Computed values

formula & symmetry & case & method & result & lab value \\
\hline
SnPb2O4 & P1 & +3% biaxial strain in the (001) plane & r2SCAN+rVV10 & computed lowest direct bandgap 2.259 eV & - \\
Cd2 Mg2 Te5 Zn1 & I-4m2 & - & DFT (r2SCAN) & lattice constant a 4.545 Å; lattice constant c 32.24 Å; ρ 4.870 g/cm^3; ⟨d_NN⟩ 2.772 Å & - \\
La1 Mg1 Sn1 & P6_3/mmc & - & SevenNet-0 (machine-learned potential) & bulk modulus B 46 GPa & - \\
MgTe & R-3m & +0.5% biaxial strain in the (0001) plane & DFT (LDA) & computed lowest direct bandgap 1.916 eV & unstrained MgTe (F-43m): band gap = 3.6 eV \\
C1 Ge3 Sn1 Zr3 & P3m1 & - & HISS+SOC & density of electronic states g(E) within roughly 0.2 eV on either side of the Fermi level 0.371 states/eV per atom & - \\
Nb1 V6 & R-3 & - & DFT (PBEsol) & C33 245.2 GPa; C44 54.26 GPa; Hill-averaged Poisson ratio 0.402; longitudinal acoustic velocity (polycrystalline average) 5.941 km s⁻¹; polycrystalline transverse sound velocity 2.410 km s⁻¹; elastic Debye temperature θ_D 340.1 K & - \\
C1 O1 Zr2 & R-3m & uniaxial [0001] strain of +0.5% & DFT (PBEsol) & density of electronic states g(E) within roughly 0.2 eV on either side of the Fermi level 0.297 states/eV per atom; average v_F 6.774 10⁵ m/s; Drude ħω_p (rms average over x, y and z) 5.996 eV; unscreened plasma energy in the basal plane 6.795 eV; intraband plasma frequency ω_p (E ∥ c) 3.936 eV; direction-averaged resistivity scaling figure of merit (ρ_0λ) 11.37 10⁻¹⁶ Ω m² & - \\
Hf3NbN4 & P-6m2 & - & r2SCAN+SOC & average volume per atom 11.3 Å^3/atom & - \\